- Li-Mg-Sn compound Li$_{2}$MgSn (space group Fm$\bar{3}$m): LDA mean atomic volume 17.3 Å^3/atom
- TlYS2 (space group R-3m): RPBE mean atomic volume 27.6 Å^3/atom
- Ga3PAs2 (space group Imm2): PBE mean atomic volume 23.0 Å^3/atom
- BaAl$_{2}$SnO$_{6}$ (barium aluminum tin oxide) (space group P4/mmm): PBE mean atomic volume 11.1 Å^3/atom
- ZnTe (zinc telluride) (space group P6$_{3}$mc), +1% biaxial strain in the (0001) plane: PBEsol mean atomic volume 28.4 Å^3/atom [measured: unstrained ZnTe (F-43m): volume = 28.22 Å³/atom (diffraction)]
- GaAl$_{3}$Sb$_{4}$ (gallium aluminum antimonide) (space group Cc): r2SCAN mean atomic volume 29.4 Å^3/atom
- A15 Ti$_{3}$Hg (space group Pm$\bar{3}$n): rVV10 mean atomic volume 17.8 Å^3/atom [measured: volume = 17.44 Å³/atom (diffraction)]
- C2 Si1 (space group P3m1): GFN1-xTB (tight binding) mean atomic volume 9.4 Å^3/atom
- LiMn2S4 (space group Fd-3m), -2.25% uniaxial strain along [110]: AM05 mean atomic volume 16.3 Å^3/atom
- Ni-Cu-Al compound NiCuAl (space group F$\bar{4}$3m): EAM (force field) mean atomic volume 15.5 Å^3/atom
- Pb$_{2}$SnTiO$_{6}$ (lead tin titanium oxide) (space group Pmm2): CHGNet 0.3.0 (machine-learned potential) mean atomic volume 15.2 Å^3/atom
- Y$_{3}$Ga$_{2}$Al$_{3}$N$_{8}$ (yttrium gallium aluminum nitride) (space group Cm): PBEsol mean atomic volume 10.9 Å^3/atom
- C4 Si3 V1 (space group P3m1): GFN1-xTB (tight binding) mean atomic volume 11.1 Å^3/atom
- SiGe (space group Pmma): PBEsol mean atomic volume 21.4 Å^3/atom
- BaSrAsI (space group R3m): PBEsol mean atomic volume 37.6 Å^3/atom
- Ag-Cu-Sn compound Ag$_{5}$CuSn$_{2}$ (space group P2$_{1}$/m), +1.2% uniaxial strain along [001]: PET-OMat-S (machine-learned potential) mean atomic volume 18.7 Å^3/atom